When rhombohedral lead titanate (PbTiO$_3$) (R$\bar{3}$c, rhombohedral) is calculated with r2SCAN meta-GGA, the r2SCAN band gap before spin-orbit correction is 1.87 eV. We ran r2SCAN meta-GGA on orthorhombic Ba$_2$CdAsP (Cmc2$_1$, orthorhombic) and found that its r2SCAN band gap before spin-orbit correction is 0.87 eV. We ran r2SCAN meta-GGA on trigonal Bi$_2$TeSeBr$_2$ (P3m1, trigonal) and found that its r2SCAN band gap before spin-orbit correction is 1.28 eV. When TeO2 (Pbca) is measured, the optical gap is 3.7 eV (optical absorption). We ran r2SCAN meta-GGA on beta-tellurium dioxide (Pbca, orthorhombic) and found that its r2SCAN band gap before spin-orbit correction is 3.06 eV. When triclinic C$_{32}$H$_{18}$F$_4$ (P$\bar{1}$, triclinic) is calculated with r2SCAN meta-GGA, the r2SCAN band gap before spin-orbit correction is 2.04 eV. We ran r2SCAN meta-GGA on rhombohedral CaAl$_2$O(BO$_3$)$_2$ (R$\bar{3}$c, rhombohedral) and found that its r2SCAN band gap before spin-orbit correction is 5.46 eV. When rhombohedral ordered Hg$_{0.2}$Cd$_{0.8}$Se (R3m, rhombohedral) is calculated with r2SCAN meta-GGA, the r2SCAN band gap before spin-orbit correction is 0.52 eV. When orthorhombic Sr$_3$SeS$_2$ (Immm, orthorhombic) is calculated with r2SCAN meta-GGA, the r2SCAN band gap before spin-orbit correction is 2.75 eV. When CdTiO3 (phase not stated) is measured, the band gap is 2.8 eV. We ran r2SCAN meta-GGA on CdTiO3 (Pmc21) and found that its r2SCAN band gap before spin-orbit correction is 2.83 eV. Experimentally, BS (R-3m) has an optical gap of 3.1 eV (rhombohedral (r-BS), powder, absorption onset at 400 nm, p-type, UV-vis absorption). We ran r2SCAN meta-GGA on r-BS (R-3m) and found that its r2SCAN band gap before spin-orbit correction is 2.26 eV. When Ca5Bi3F (I4/mcm) is calculated with r2SCAN meta-GGA, the r2SCAN band gap before spin-orbit correction is 0.48 eV. We ran r2SCAN meta-GGA on monoclinic KTlPbSe$_2$ (potassium thallium lead selenide) (C2/m, monoclinic) and found that its r2SCAN band gap before spin-orbit correction is 1.07 eV. We ran r2SCAN meta-GGA on tetragonal ordered KGa$_{0.5}$Al$_{0.5}$Te$_2$ (I$\bar{4}$, tetragonal) and found that its r2SCAN band gap before spin-orbit correction is 1.95 eV. We ran r2SCAN meta-GGA on RbPbVO5 (C2/c) and found that its r2SCAN band gap before spin-orbit correction is 1.59 eV. When tetragonal RbCuC$_2$ (rubidium copper carbide) (P4/mmm, tetragonal) is calculated with r2SCAN meta-GGA, the r2SCAN band gap before spin-orbit correction is 1.95 eV. When orthorhombic K$_2$AgP (potassium silver phosphide) (Cmcm, orthorhombic) is calculated with r2SCAN meta-GGA, the r2SCAN band gap before spin-orbit correction is 1.46 eV.